Simulation summary

DFT-r2SCAN run on PdSn2 (F-43m) finished: magnetic moment = 0.0 μ_B/atom
r²SCAN+rVV10 run on AgSrSF (P4/nmm, No. 129) finished: magnetic moment = 0.0 μ_B/atom
DFT-PBEsol run on CuMgP (P-62m, No. 189) finished: magnetic moment = 0.0 μ_B/atom
r²SCAN+rVV10 run on MgBa2H6 (Fm-3m, No. 225) finished: magnetic moment = 0.0 μ_B/atom
r²SCANh run on Ta2Pb2Sr7N6 (C2, No. 5) finished: magnetic moment = 0.0 μ_B/atom
DFT-r2SCAN run on Li2Hf3N4 (P63mc) finished: magnetic moment = 0.0 μ_B/atom
DFT-r2SCAN run on Zr4C2ON (R-3m, No. 166) finished: magnetic moment = 0.0 μ_B/atom
DFT-r2SCAN run on Sc2SeS2 (Immm, No. 71) finished: magnetic moment = 0.0 μ_B/atom
DFT-r2SCAN run on Pd4B (C2/c) finished: magnetic moment = 0.0 μ_B/atom
r²SCAN+rVV10 run on RuTb18Pb8I18 (P-3m1, No. 164) (remark: 4f moments left out; the magnetic order is undecided) finished: magnetic moment = 0.0 μ_B/atom
HSEsol run on Mg11Hg4GeTe16 (C222) finished: magnetic moment = 0.0 μ_B/atom
r²SCAN+rVV10 run on Al2Ir4Ta3Sb3 (P4/mmm, No. 123) finished: magnetic moment = 0.0 μ_B/atom
DFT-PBEsol run on Ni4GdSi (Cmmm, No. 65) (remark: the magnetic order is undecided) finished: magnetic moment = 0.0 μ_B/atom; vs measured: saturation moment per atom 1.2 μB (powder, 5 K, magnetisation in 50 kOe)
DFT-r2SCAN run on SnAl2InAu2 (P-4m2, No. 115) finished: magnetic moment = 0.0 μ_B/atom
r²SCAN+rVV10 run on pyrite-type PtSb2 (Pa-3) finished: magnetic moment = 0.0 μ_B/atom
r²SCAN+U run on V2BeO4 (P21/c, No. 14) finished: magnetic moment = 0.6 μ_B/atom
DFT-r2SCAN run on Al15Hg2Ag15O32 (C2/m, No. 12) finished: magnetic moment = 0.0 μ_B/atom
DFT-r2SCAN run on Au2CaRbAs2 (P-6m2, No. 187) finished: magnetic moment = 0.0 μ_B/atom
DFT-r2SCAN run on TiAuAl (P63/mmc) finished: magnetic moment = 0.0 μ_B/atom
DFT-r2SCAN run on Be2Co2Zr (C2/m, No. 12) finished: magnetic moment = 0.0 μ_B/atom
DFT-r2SCAN run on Ag2Ba2O5 (P42/m, No. 84) (remark: the magnetic order is undecided) finished: magnetic moment = 0.0 μ_B/atom
DFT-r2SCAN run on Ti6Sc2Co2Sr15O35 (P1, No. 1) (remark: the magnetic order is undecided) finished: magnetic moment = 0.1 μ_B/atom
DFT-r2SCAN run on Mn2LiSi2Te6 (R-3, No. 148) finished: magnetic moment = 0.8 μ_B/atom
optB86b-vdW run on Pa2ThTe9 (P-1, No. 2) finished: magnetic moment = 0.0 μ_B/atom